Computed values

[HSE] MgVO3 (Cmcm), Bi substituting for Mg, 1 in 6: computed widest DOS gap near the Fermi level EF = 1.887 eV, computed E_LUMO − E_HOMO = 1.569 eV, total spin moment per cell = 7 μ_B, maximum atom-resolved spin moment = 0.812 μ_B
[HSE] Sc2Te3 (Immm), V_Sc⁰ defect, calculated in a cell of 45 atoms (remark: doubtful): computed widest DOS gap near the Fermi level EF = 0.243 eV, computed E_LUMO − E_HOMO = 0.000 eV
[r²SCAN] Sr2CaIn2As4 (P-1), O_i⁰ defect, calculated in a cell of 36 atoms: computed widest DOS gap near the Fermi level EF = 0.544 eV, computed E_LUMO − E_HOMO = 0.544 eV
[DD-PBE0] CsSbF4 (C2): computed widest DOS gap near the Fermi level EF = 8.013 eV, computed E_LUMO − E_HOMO = 8.013 eV
[GFN1-xTB (tight binding)] SnSi11 (P31m): computed widest DOS gap near the Fermi level EF = 0.287 eV, computed E_LUMO − E_HOMO = 0.287 eV
[HSE] LaZnPO (R-3m), Al_Zn defect, substituted fraction x = 1/8: computed widest DOS gap near the Fermi level EF = 1.749 eV, computed E_LUMO − E_HOMO = 0.000 eV; vs measured: undoped LaZnPO (phase not stated): optical gap 1.7 eV (direct allowed; weak absorption tail below 3 eV, assigned with bulk data and calculations, optical absorption)
[MGGAC] ordered GeS0.375Se0.625 (P1): computed widest DOS gap near the Fermi level EF = 1.526 eV, computed E_LUMO − E_HOMO = 1.526 eV
[vdW-DF3-opt1] ordered W0.25Mo0.75Se1.25Te0.75 (Pm), Se_i⁰ defect, calculated in a cell of 24 atoms (remark: doubtful: the cell, or its vacuum, may be too small for this result): computed widest DOS gap near the Fermi level EF = 0.261 eV, computed E_LUMO − E_HOMO = 0.261 eV
[GGA-PBEsol] Ag3TiF7 (R3m), Sb_Ti defect, substituted fraction x = 1/4 (remark: doubtful): computed widest DOS gap near the Fermi level EF = 0.859 eV
[GW (G₀W₀@r²SCAN)] Tl2ZrBr6 (R-3), Hf_Zr defect, substituted fraction x = 1/4: computed widest DOS gap near the Fermi level EF = 4.318 eV, computed E_LUMO − E_HOMO = 4.318 eV
[HSEsol] Ba6Ni5O15 (R32), As_Ni defect (site 2 of 3), substituted fraction x = 1/5 (remark: doubtful): computed widest DOS gap near the Fermi level EF = 1.654 eV
[HSE] Mg2Cd5STe6 (Cm), Br_Te defect (site 5 of 6), substituted fraction x = 1/12: computed widest DOS gap near the Fermi level EF = 1.408 eV, computed E_LUMO − E_HOMO = 0.000 eV
[DD-RSH-CAM] Ag2VAsO6 (P-1), Cd substituting for Ag (3-fold site), 1 in 8 (remark: doubtful): computed widest DOS gap near the Fermi level EF = 2.794 eV
[DSH] cubic BaSnO3 (Pm-3m): computed widest DOS gap near the Fermi level EF = 3.758 eV, computed E_LUMO − E_HOMO = 3.758 eV; vs measured: band gap 2.99 eV (cubic perovskite, single crystal, 298 K, indirect, melt-grown, undoped, optical absorption)
[HSE] cubic K2SiH6 (Fm-3m), Cl substituting for H, 1 in 24: computed widest DOS gap near the Fermi level EF = 3.281 eV, computed E_LUMO − E_HOMO = 3.281 eV
[HSE] Al2Ge2O7 (P2_1/m): computed widest DOS gap near the Fermi level EF = 4.997 eV, computed E_LUMO − E_HOMO = 4.997 eV
[HSE] ordered Hf0.75Ti0.25O2 (P-43m), P_O defect (3-fold site), substituted fraction x = 1/16: computed widest DOS gap near the Fermi level EF = 1.727 eV, computed E_LUMO − E_HOMO = 1.727 eV, total spin moment per cell = 1 μ_B, maximum atom-resolved spin moment = 0.295 μ_B
[DD-r²SCANH] GeSe2 (I-42d), Bi_Ge defect, substituted fraction x = 1/16: computed widest DOS gap near the Fermi level EF = 1.158 eV, computed E_LUMO − E_HOMO = 1.026 eV, total spin moment per cell = 1 μ_B, maximum atom-resolved spin moment = 0.154 μ_B; vs measured: undoped GeSe2 (amorphous): optical gap 2.1 eV (298 K)
[HSE12s] SnTiF6 (C2/c), Sn_Ti⁰ defect, calculated in a cell of 48 atoms: computed widest DOS gap near the Fermi level EF = 4.226 eV, computed E_LUMO − E_HOMO = 4.226 eV
[HSE] Zn2CrAl3O8 (R-3m), Mn_Cr defect, substituted fraction x = 1/4: computed widest DOS gap near the Fermi level EF = 2.818 eV, computed E_LUMO − E_HOMO = 2.818 eV, total spin moment per cell = 13 μ_B, maximum atom-resolved spin moment = 3.518 μ_B
[TASK] Te (P3_121): computed widest DOS gap near the Fermi level EF = 0.757 eV, computed E_LUMO − E_HOMO = 0.757 eV; vs measured: band gap 0.33 eV (single crystal, 10 K, absorption edge fitted with exciton theory)
[DSH] InTaO4 (Pnc2): computed widest DOS gap near the Fermi level EF = 6.167 eV, computed E_LUMO − E_HOMO = 6.167 eV
[r²SCAN] Ga4Al3N7 (R3m), C substituting for N (site 7 of 7), 14.3% C (remark: doubtful): computed widest DOS gap near the Fermi level EF = 1.234 eV
[rev-vdW-DF2] Ga3AlP2As2 (Amm2), Ge substituting for As, 1 in 8: computed widest DOS gap near the Fermi level EF = 0.780 eV, computed E_LUMO − E_HOMO = 0.000 eV